LDA gives Sn₃Zr₂Se₁₀ [#12] (+0.8% uniaxial strain along [010]) a computed electronic band gap of 0.0 eV.

RS-DDH predicts that ZrTeS₄ [#10] has a computed electronic band gap of 1.4 eV.

As measured, MoN (hexagonal, ordered, P63mc) has a band gap of 0 eV (a metal, no gap). HSE06 predicts that molybdenum mononitride [#62] has a computed electronic band gap of 0.0 eV.

Experiment gives unstrained GeS2 (phase not stated) a band gap of 3.4 eV. HSE06 predicts that germanium disulfide [#122] (+3% uniaxial strain along [001]) has a computed electronic band gap of 3.8 eV.

MS-B86bl gives Zn₃HgSTe₃ [#160] (+0.75% biaxial strain in the (0001) plane) a computed electronic band gap of 0.0 eV.

HSE06+D3 gives carbon dioxide-III (+2.25% biaxial strain in the (010) plane, other dimensions held) a computed electronic band gap of 8.3 eV.

DD-RSH-CAM gives NbTlNa₂O₄ [#121] (+2% biaxial strain in the (110) plane) a computed electronic band gap of 5.7 eV.

HSE06@PBE predicts that SnSi₅C₆ [#146] (-1% uniaxial strain along [0001]) has a computed electronic band gap of 3.4 eV.

r2SCANh predicts that Zr₃HfSe₁₂ [#8] (-3% uniaxial strain along [010]) has a computed electronic band gap of 0.9 eV.

HSE12 gives AlAuTa₂ [#139] a computed electronic band gap of 0.0 eV.

HSE06@PBE predicts that strontium nitride chloride [#166] has a computed electronic band gap of 3.0 eV.

Measurements on Mn2B (phase not stated) at ambient pressure find a band gap of 0 eV (a metal, no gap). PBEsol predicts that dimanganese boride [#140] (at 4 GPa) has a computed electronic band gap of 0.0 eV.

When unstrained Cu2ZnSiTe4 (tetragonal, I-42m) is measured, the band gap is 1.47 eV. GW (G0W0@r2SCAN) predicts that stannite Cu2ZnSiTe4 [I-42m] (+3% biaxial strain in the (110) plane, other dimensions held) has a computed electronic band gap of 0.7 eV.

evGW@r2SCAN predicts that LiAgBi2Se4 [P2/m] has a computed electronic band gap of 0.7 eV.

MS1 predicts that TlCuRb₂F₆ [#225] has a computed electronic band gap of 0.0 eV.

LDA predicts that PbBaAsCl [#25] has a computed electronic band gap of 0.0 eV.

As measured, AlGa2N3 (alloy, P63mc) has a band gap of 4.09 eV (film, photoluminescence peak). HSE06 gives AlGa₂N₃ [#156] (-2% biaxial strain in the (0001) plane) a computed electronic band gap of 3.9 eV.

HSE06 gives Co2ZrSi2 [I4/mmm] (+3% biaxial strain in the (100) plane) a computed electronic band gap of 0.0 eV.

CAM-B3LYP predicts that Al₅BNP₃As₂ [#6] (remark: doubtful) has a computed electronic band gap of 3.6 eV.

HSE06 predicts that TlY₂CsTe₄ [#187] has a computed electronic band gap of 1.7 eV.

HSE06 predicts that Ta₂Sc₂BC₂ [#1] has a computed electronic band gap of 0.0 eV.

optB88-vdW gives Au₂Ta [#71] a computed electronic band gap of 0.0 eV.

HSE06 predicts that Sc2BiSb [P3m1] (P3m1 order with 25% unlike pairs) has a computed electronic band gap of 0.0 eV.

HSE06 predicts that Ni₂Fe₇ [#164] (+2.4% biaxial strain in the (0001) plane) has a computed electronic band gap of 0.0 eV.

MGGAC gives Pt₄Rh₃ [#71] a computed electronic band gap of 0.0 eV.

DD-RSH-CAM+SOC predicts that C2H4N2Se2 [P21/c] has a computed electronic band gap of 3.6 eV.

HSE12s gives Zn2InSb2 [I4/mmm] (-1.2% biaxial strain in the (110) plane) a computed electronic band gap of 0.0 eV.

GW (G0W0@r2SCAN) gives CS2 [P42/mnm] (at 6 GPa) a computed electronic band gap of 3.6 eV.

HSE06 predicts that VInCsCl₆ [#149] (spins parallel) has a computed electronic band gap of 2.4 eV.

rev-vdW-DF2 gives Ag₄SeF₂ [#139] a computed electronic band gap of 0.7 eV.

HSE06 gives CdZnRb₂As₂ [#115] a computed electronic band gap of 0.7 eV.

HSE06 predicts that Ni4Cu5Sn3 [P3m1] (+0.5% biaxial strain in the (11-20) plane) has a computed electronic band gap of 0.0 eV.